Simulation summary

crystal  space group  case  method  remark  result  measured
Sn2CGe  P-4m2  under 4 GPa pressure  r2SCAN  without LO-TO splitting  maximum zone-center phonon frequency (no LO-TO splitting) 504 cm^-1  -
CaCo2Ge2O8  Cc  -  PBE+U  -  largest single-site spin moment (m_max) 3.040 μB  -
Sn2Zn2Se3Te  Pmmm  -  LDA  -  mean density of states in a window of roughly ±0.2 eV centred on EF 0.241 states/eV per atom  -
ZrSi2C3  P63mc  -  PBE  doubtful  low-frequency dielectric constant 18  -
2H-SiC  P63mc  -  PBEsol  -  incompressibility 222 GPa  SiC (β (3C), F-43m): bulk modulus 225 GPa (298 K, from elastic constants)
PbMgBr2I2  Pmm2  -  vdW-DF-cx  -  CBM effective mass 0.98 m_e  -
Al4P3As  R3m  -  MACE-MPA-0 (machine-learned potential)  -  volume 21 A^3/atom  -
CoWP  Pnma  +0.5% uniaxial strain along [010]  r2SCAN  -  distance from cobalt to the furthest atom in its first coordination sphere 2.325 angstrom; mean strain normal to the load axis -0.154 %  -
β-trilithium vanadate  -  -1.6% axial strain in the [010] direction  PBEsol  -  theoretical Eg 3.9 eV  unstrained Li3VO4 (Pmn21): optical gap 3.87 eV (single crystal, UV-visible transmission edge)
Co4NiSi10  R-3m  +0.8% biaxial strain in the (10-10) plane  r2SCAN  -  volume 13 A^3/atom  -
Ga3Al3P4As2  Pmm2  uniaxial [010] strain of +2%, laterally clamped  GFN1-xTB (tight binding)  -  total energy per atom referenced to zero strain 2.888 meV atom⁻¹; axial stress under uniaxial loading (tensile positive) 2.087 GPa  -
TaGa  P4/mmm  -  MACE-MPA-0 (machine-learned potential)  -  volume 17 A^3/atom  -
hafnium zirconate  P-4m2  -  HSE06  -  theoretical Eg^dir 6.040 eV  -
Pb2TiSnO6  P4/mmm  -  LAK  -  theoretical Eg 2.4 eV  -
NbPtS2Se2  C2/m  -  LDA  -  formation energy per atom -0.7 eV atom⁻¹  -
fct PtFe  -  -  PBEsol  -  volume 14 A^3/atom  volume 13.80 Å³/atom (diffraction)